Q: What does DFT-HSE06 give for HBr₃ (space group P-1, triclinic)?
A: The calculated minimum direct energy gap is 3.05 eV.

Task: estimate the DFT-HSE06 result for NaMgI₃ (sodium magnesium iodide) (space group C2/m, monoclinic).
Answer: calculated minimum direct energy gap 4.30 eV

Task: estimate the DFT-HSE06 result for Ba₂InPaO₆ (barium indium protactinium oxide) (space group Fm-3m, cubic).
Answer: calculated minimum direct energy gap 5.23 eV

Q: What does DFT-HSE06 give for CuMnO₃ (copper manganese oxide) (space group P-1, triclinic)?
A: The calculated minimum direct energy gap is 2.53 eV and the mass density is 5.71 g/cc.

Task: estimate the DFT-r2SCAN result for Li₃MnSnP₃ (lithium manganese tin phosphide) (space group Pmmn, orthorhombic).
Answer: calculated minimum direct energy gap 0.69 eV

Task: estimate the r2SCAN+U result for LuCu₃Fe₄O₁₂ (lutetium copper iron oxide) (space group Im-3, cubic).
Answer: calculated minimum direct energy gap 0.96 eV

Q: What does DFT-HSE06 give for CsKCd2F6 (space group R32)?
A: The calculated minimum direct energy gap is 5.39 eV.

Q: What does DFT-r2SCAN give for La₂ReO₅N (space group Pc, monoclinic)?
A: The calculated minimum direct energy gap is 2.84 eV and the calculated band gap in the presence of spin-orbit coupling is 2.81 eV.

As measured, Cs2Sn2IBr5 (alloy, Pm-3m) has a band gap of 1.71 eV (diffuse reflectance).
Task: estimate the DFT-HSE06 result for Cs2Sn2IBr5 (space group P4/mbm).
Answer: calculated minimum direct energy gap 0.93 eV

Task: estimate the DFT-HSE06 result for KPbCl₅ (potassium lead chloride) (space group R32, rhombohedral).
Answer: calculated minimum direct energy gap 2.77 eV

Task: estimate the r2SCAN+D3 result for Ca(OH)2 (space group Cm).
Answer: calculated minimum direct energy gap 4.46 eV

Q: What does DFT-HSE06 give for LiGaSi₂N₄ (space group I-4, tetragonal)?
A: The calculated minimum direct energy gap is 4.87 eV, the mass density is 4.00 g/cc and the energy relative to competing phases is 25 meV per atom.

Task: estimate the DFT-HSE06 result for RbTl2InF6 (space group R-3).
Answer: calculated minimum direct energy gap 5.62 eV, mass density 5.82 g/cc and energy relative to competing phases 0 meV per atom

Task: estimate the r2SCAN+U result for FeTi2VO7 (space group P-1).
Answer: calculated minimum direct energy gap 0.86 eV

Q: What does DFT-HSE06 give for AgMgF₃ (silver magnesium fluoride) (space group R-3c, rhombohedral)?
A: The calculated minimum direct energy gap is 4.70 eV.

Task: estimate the DFT-HSE06 result for Ti₅Sn₂S₁₂ (titanium tin sulfide) (space group C2/m, monoclinic).
Answer: calculated minimum direct energy gap 0.78 eV